TiCuTlCs₂Te₄ in P2₁2₁2₁ by DFT-r2SCAN => ΔEf -0.89 eV atom⁻¹
Cd2Se3S in Pc, (100) surface by r2SCAN+rVV10 => surface energy per unit area 0.44 J m-2
MnCo₂B₄ (manganese cobalt boride) in Immm by DFT-r2SCAN => signed distance to the hull of all other phases (positive above) 33 meV per atom, DOS(EF) 0.30 per eV per atom
Bi₄Te (bismuth telluride) in P3̄m1 by DFT-PBEsol => bulk modulus B0 48 GPa
Rb₄SnO₄ (rubidium tin oxide) in P4̄3n by DFT-r2SCAN => bulk modulus B0 38 GPa
ThBe₂B₂O₇ in Pmn2₁ by r2SCAN+rVV10 => bulk modulus B0 194 GPa
eta-MgZn2 in P63/mmc by DFT-r2SCAN => bulk modulus B0 76 GPa; vs expt.: bulk modulus 60.2 GPa (single crystal, Hill average of measured single-crystal elastic constants)
TlCuThTe₃ (thallium copper thorium telluride) in Pnma, temperature: 300 by DFT-r2SCAN => lattice thermal conductivity κL in the c direction at 300 K from the phonon BTE with the r2SCAN functional 0.51 W/(m·K)
SnAs (tin arsenide) in C2/m by DFT-HSE06 => calculated bandgap 0.52 eV
Ti₉SiO₂₀ in I4̄ by r2SCANh => total magnetic moment per atom 0.00 μB per atom
half-Heusler PtHfGe in F4̄3m by r2SCAN with the gap of HSE06, with independent particles => film extinction coefficient at 365 nm 2.81, film n at 365 nm 4.80
ordered Mg₀.₂₅Cd₀.₇₅Te in Amm2 by r2SCAN+rVV10 => ΔEf -0.64 eV atom⁻¹
WFeSi in F-43m by DFT-HSE06 => calculated bandgap 0.59 eV
HgRb₂GeTe₂Se₂ in C2/c, temperature: 300 by Boltzmann equation in PET-MAD, on a structure that the potential relaxed and DFT didn't => mean frequency-normalised phonon linewidth at 300 K from MLIP-based Boltzmann transport 14.80 %
SrMo₂O₇ (strontium molybdenum oxide) in P2₁/c by DD-r2SCANH with spin-orbit coupling => offset of the lowest direct gap above the band gap computed with DD-r²SCANH 0.02 eV
brownmillerite GaScSr₂O₅ by DFT-r2SCAN => calculated bandgap 3.43 eV
Li₂Ti₅Mo₃O₂₀ (lithium titanium molybdenum oxide) in Pnc2 by r2SCANh => ΔEf -2.73 eV atom⁻¹
Sc₂S₃ (scandium sulfide) in C2/m by DFT-HSE06 => calculated bandgap 1.50 eV; vs expt.: Sc2S3 (Fddd): band gap 2.8 eV
PbB₆ (lead boride) in Pm3̄m by DFT-r2SCAN => volume per atom 10.7 A^3/atom
NaBaBr3 in Pnma, temperature: 300 by Boltzmann equation in r2SCAN => lattice thermal conductivity (κxx + κyy + κzz)/3 at 300 K in r2SCAN 0.42 W/(m·K), smallest eigenvalue of the κL tensor at 300 K (r2SCAN-BTE) 0.36 W/(m·K), κL,max/κL,min at 300 K (r2SCAN, BTE) 1.37, mean ratio of phonon line width to phonon frequency at 300 K (DFT-BTE, r2SCAN) 7.30 %, wave-like tunneling fraction of the lattice thermal conductivity at 300 K from the Boltzmann transport equation with r2SCAN 40.00 %
InGa₂N₃ (indium gallium nitride) in Cmc2₁ by r2SCAN+rVV10 => ΔEf -0.52 eV atom⁻¹
HgZnSnTe₄ (mercury zinc tin telluride) in I4̄, temperature: 600, carriers: electrons, doping: 19 by phonons at Γ and the response to a field (r2SCAN+rVV10) => static relative permittivity supplied to AMSET 14.2, effective polar-mode energy Epo 13 meV
CrAlGe (chromium aluminum germanide) in Fdd2, (010)-oriented surface by DFT-r2SCAN => surface energy per unit area 0.99 J m-2
α-GeTe by r2SCAN+rVV10 => εs 83.2
Be2TiGeN4 in Pmn21, temperature: 300, grain: 20 by Boltzmann equation in PET-MAD, on a structure that the potential relaxed and DFT didn't => relative coherence contribution to the lattice thermal conductivity at 300 K (BTE, machine-learned potential) 0.76 %, relative contribution of four-phonon processes to the scattering of heat-carrying modes at 300 K, from the Boltzmann transport equation with a machine-learned potential 2.1 %, phonon mean-free-path at a normalised accumulated thermal conductivity of 0.5 at 300 K (Peierls–Boltzmann equation, ML interatomic potential) 91.7 nm, MLIP lattice thermal conductivity in the a direction at 300 K from the phonon BTE 39.47 W/(m·K), κL along b at 300 K (BTE, MLIP) 29.42 W/(m·K), lattice thermal conductivity along [001] at 300 K obtained by solving the BTE with MLIP force constants 31.41 W/(m·K)
CoNiSi₄ (cobalt nickel silicide) in P4/mmm by DFT-r2SCAN => elastic shear modulus 88 GPa, Young's modulus 228 GPa
3R-AlCuO₂ by fully quasi-harmonic phonons in HSE06 (with r2SCAN's k-mesh correction) => average linear thermal expansion coefficient at 300 K (HSE06, full QHA) 6.4 10⁻⁶/K; vs expt.: linear thermal expansion coefficient 4.1 10⁻⁶/K (delafossite, along c)
Tl2Si2O5 in Pbcn by HSEsol => calculated smallest direct band-gap energy Eg,dir 3.09 eV, mass density 5.86 g/cm³, signed distance to the hull of all other phases (positive above) 28 meV per atom
Al₂BeGeN₄ in I4̄2m by DD-RSH-CAM with spin-orbit coupling => calculated bandgap 5.35 eV
SrPbLa2Ni2Ru2O12 in R3 by DFT-HSE06 => calculated bandgap 2.03 eV
Y₂Pt₆Ge (yttrium platinum germanide) in C2/m by the bands' velocities (r2SCAN, with PBEsol's spin-orbit correction) => unscreened plasma frequency (r2SCAN, spin-orbit corrected where applicable) 3.21 eV
Ca₃Sb₂ (calcium antimonide) in P312 by DFT-HSE06 => total magnetic moment per atom 0.00 μB per atom